DFT results

When CsHgNO3Cl2 [#194] is calculated with PBEsol, the effective mass of electrons is 1.01 mₑ.
When ordered Sr5N2Se0.5S1.5 [#1] ((010) in-plane biaxial strain of -3%) is calculated with HSE06, the effective mass of electrons is 0.31 mₑ.
We ran r2SCAN on Sr2CuGaO3S [#129] (shear strain of +5.4% between the [001] and [110] directions) and found that its effective mass of electrons is 0.30 mₑ.
We ran GAM on chalcopyrite-type ZnGeP2 ((110) in-plane biaxial strain of -0.5%) (remark: doubtful) and found that its effective mass of electrons is 0.26 mₑ.
We ran LAK on Bi2O2Se [I4/mmm] and found that its effective mass of electrons is 0.20 mₑ. As measured, it has an electron mass of 0.17 m_e (tetragonal anti-ThCr2Si2 type, single crystal, in the basal plane, Shubnikov-de Haas).
When ordered In0.5Ga0.5P [#156] ((0001) in-plane biaxial strain of +3%, no out-of-plane cell relaxation) is calculated with PBEsol (remark: doubtful: the gap is so narrow that the bands may be inverted), the effective mass of electrons is 0.14 mₑ. Experiment gives In0.5Ga0.5P (alloy, F-43m) an electron mass of 0.092 m_e (film, optically detected cyclotron resonance).
When GeSe2 [#122] is calculated with PBEsol, the effective mass of electrons is 0.53 mₑ.
When Mg2Ta2O7 [#227] is calculated with vdW-DF2, the effective mass of electrons is 0.48 mₑ.